We ran GW (G0W0 from PBEsol) on AlAsInP (space group Pmm2) and found that its computed minimum direct energy gap is 1.735 eV.
When hafnium silicate (space group Cmmm) is calculated with PBE, the reciprocal of the direction-averaged inverse hole effective mass is 1.804 m0, the arithmetic mean of the Voigt and Reuss shear moduli is 128.9 GPa and the isotropic Young's modulus in the Voigt–Reuss–Hill (VRH) scheme is 327.4 GPa. In the lab, HfSiO4 (I41/amd) shows a Young's modulus of 297 GPa (powder, nanoindentation).
When LuO3Sc (space group P3m1) (+1.6% biaxial strain in the (0001) plane) is calculated with LDA, the E(ε) − E(0) is 5.600 meV atom⁻¹ and the average in-plane stress (tensile positive) is 4.897 GPa.
We ran Tersoff (force field) on Ge3Si (space group R3m) (+2.4% shear strain between [0001] and [11-20]) and found that its E(ε) − E(0) is 2.065 meV atom⁻¹ and its shear stress component is 1.253 GPa.